Calculated properties

r²SCAN+U gives CuMn3F8 (P1) a volume per atom of 11.6 Å³/atom.

a learned potential, on a structure that the potential relaxed and DFT didn't predicts that Hf₂W₅Zn (P4/mmm, #123) has a MLIP-relaxed volume (no DFT relaxation) of 16.97 Å³/atom, a MLIP formation energy (MLIP-relaxed structure, no DFT relaxation) of -0.047 eV/atom and a ML-potential decomposition energy (negative if stable, structure relaxed by the potential and not by DFT) of 77 meV atom⁻¹.

r²SCAN gives HfMo₂O₆ (Pbcn, #60) a volume per atom of 11.4 Å³/atom.

HSE gives La₂Tc₃O₉ (Pmma, #51) a calculated density of 6.60 g/cm^3 and a decomposition energy ΔEd (compound minus competing phases) of 36 meV atom⁻¹.

r²SCAN predicts that Rh₃Sn (Pmmn, #59) has a volume per atom of 15.1 Å³/atom.

r²SCAN gives La₂In₃N₅ (Pmn2₁, #31) a volume per atom of 16.9 Å³/atom.

GGA-PBEsol gives Co₃Rh₅ (C2/m, #12) (remark: the magnetic order is undecided) a magnetization M of 0.00 μB/atom.

r²SCAN gives a (30-1) slab of Cr3S4-type tricobalt tetraselenide a surface energy γ of 0.54 J/m^2.

r²SCAN gives Ag₂Mg₂SiO₅ (I4/mcm, #140) a calculated density of 5.29 g/cm^3, a decomposition energy ΔEd (compound minus competing phases) of 323 meV atom⁻¹ and a cohesive energy (E_coh) of 4.68 eV/atom.

r²SCAN predicts that YV₆S₈ (P1, #1) has a magnetization M of 0.00 μB/atom.

r²SCAN gives a (310) slab of VMn₃C (Pm-3m, #221) a surface energy γ of 1.95 J/m^2.

r²SCAN gives SrCa₃Ti₃VN₈ (P2₁/m, #11) an incompressibility of 131 GPa.

r²SCAN+rVV10 gives indium antimonide (Pmma, #51) a modulus of rigidity (G) of 16 GPa and a modulus of elasticity in tension of 43 GPa. In experiments on InSb (F-43m), the shear modulus is 22.1 GPa (isotropic average of measured elastic constants). In experiments on InSb (zincblende, F-43m), the Young's modulus is 61.9 GPa (isotropic polycrystal average).

r²SCAN predicts that Ba₄Mn₂Ti₂O₁₁ (P4₂/mmc, #131) (remark: the magnetic order is undecided) has a maximum local moment m_max of 3.27 μ_B, a magnetization of 0.00 T and a lowest energy among non-FM spin configurations, referenced to FM of -9 meV per magnetic atom.

r²SCAN+DMFT at 600 K with a fixed double counting gives ZrNb₃Mn₆Si₂ (P3m1, #156) (double counting: fixed, bands: r2scan, kelvin: 600) a relative DMFT spectral weight of the magnetic ions at the poorer gap edge (taken as 0 for no gap or a gap set by a wide band) of 0.00 %.

r²SCAN gives CaZnSnN2 (Pbca) a calculated density of 5.71 g/cm^3, a decomposition energy ΔEd (compound minus competing phases) of -56 meV atom⁻¹ and a cohesive energy (E_coh) of 3.85 eV/atom.